First-principles data

* La<sub>3</sub>Se<sub>4</sub> [I-43d, no. 220], no spin: DFT-r2SCAN heat of formation -2.30 eV/atom; vs lab value: La3Se4 (I-43d): formation enthalpy = -1340 kJ/mol (298 K)
* MoAu<sub>2</sub>Al<sub>7</sub> [I4/mmm, no. 139]: DFT-r2SCAN heat of formation -0.29 eV/atom